Simulation summary

Task: estimate the MACE-MPA-0 (machine-learned potential) result for FeCoB (Ima2, no. 46).
Answer: mean atomic volume 8.8 A^3/atom

Task: estimate the GGA-PBEsol result for rock-salt NaCl (Fm-3m, no. 225) (+1% strain applied along the [001] axis).
Answer: mean atomic volume 22.0 A^3/atom
As measured, unstrained NaCl (Fm-3m) has a volume of 21.99 Å³/atom (293 K, diffraction).

Q: What does r²SCAN give for NbRe3S4Te4 (R3m, no. 160)?
A: The mean atomic volume is 22.4 A^3/atom.

Q: What does GGA-PBE give for GeSi2N4 (Pm, no. 6)?
A: The mean atomic volume is 11.4 A^3/atom.

Q: What does LAK give for Ca2AlSb (Amm2)?
A: The mean atomic volume is 29.2 A^3/atom.

Q: What does PET-MAD-S 1.6 (machine-learned potential) give for stannite-type CuZn2InS4?
A: The mean atomic volume is 20.4 A^3/atom.

Q: What does GGA-PBE give for FeMnB2 (Amm2, no. 38)?
A: The mean atomic volume is 8.2 A^3/atom.

Q: What does PBE+D3(BJ) give for AuBiH4 (Cmmm, no. 65)?
A: The mean atomic volume is 12.6 A^3/atom.

Q: What does r²SCAN give for β-CsCl (1 GPa)?
A: The mean atomic volume is 40.5 A^3/atom.
Experimentally, CsCl (Fm-3m) at ambient pressure has a volume of 43.24 Å³/atom (diffraction).

Q: What does GGA-PBE give for InAlN2 (P3m1, no. 156)?
A: The mean atomic volume is 13.3 A^3/atom.

Task: estimate the rev-vdW-DF2 result for SnSSe (P3m1) (-1.2% biaxial strain in the (0001) plane).
Answer: mean atomic volume 24.3 A^3/atom

Q: What does SevenNet-0 (machine-learned potential) give for Ni2CuSn (R3m, no. 160) (ε_biax = +1% in the (0001) plane)?
A: The mean atomic volume is 13.5 A^3/atom.
In experiments on unstrained Ni2CuSn (Fm-3m), the volume is 13.05 Å³/atom (diffraction).

Q: What does r²SCAN give for SnBi (I-4m2)?
A: The mean atomic volume is 30.9 A^3/atom.

Task: estimate the MACE-MPA-0 (machine-learned potential) result for defect chalcopyrite CdGa2Te4 (I-4).
Answer: mean atomic volume 33.8 A^3/atom
In the lab, CdGa2Te4 (I-4) shows a volume of 31.32 Å³/atom (diffraction).

Task: estimate the SevenNet-l3i5 (machine-learned potential) result for Cu2FeSnSe4 (I-42m, no. 121) (ε_biax = +1% in the (001) plane).
Answer: mean atomic volume 23.6 A^3/atom

Task: estimate the GFN1-xTB (tight binding) result for rutile TiO2.
Answer: mean atomic volume 9.3 A^3/atom
In the lab, TiO2 (P42/mnm) shows a volume of 10.39 Å³/atom (300 K, diffraction).

Q: What does MACE-MPA-0 (machine-learned potential) give for Pb2TiNbO6 (P4/mmm, no. 123)?
A: The mean atomic volume is 13.3 A^3/atom.

Q: What does GGA-PBEsol give for HfZrN (Cmmm, no. 65)?
A: The mean atomic volume is 15.4 A^3/atom.

Q: What does rSCAN give for WC-type MoP (10 GPa)?
A: The mean atomic volume is 13.8 A^3/atom.
Experimentally, MoP (P-6m2) at ambient pressure has a volume of 14.35 Å³/atom (diffraction).

Q: What does LDA give for CdSnSeTe (P3m1, no. 156)?
A: The mean atomic volume is 31.6 A^3/atom.

Q: What does r²SCAN give for CrW3C2N2 (Fmm2, no. 42) (ε_biax = +2.4% in the (001) plane)?
A: The mean atomic volume is 10.1 A^3/atom.

Task: estimate the PET-MAD-S 1.6 (machine-learned potential) result for W2Ga2BC (Amm2, no. 38).
Answer: mean atomic volume 12.9 A^3/atom

Q: What does GGA-PBEsol give for Cs2TiF6 (P-3m1, no. 164) (+2.4% strain applied along the [1-100] axis)?
A: The mean atomic volume is 18.3 A^3/atom.
Experimentally, unstrained Cs2TiF6 (P-3m1) has a volume of 18.59 Å³/atom (295 K, diffraction).

Q: What does LDA give for Sn3CGe2 (P3m1)?
A: The mean atomic volume is 23.9 A^3/atom.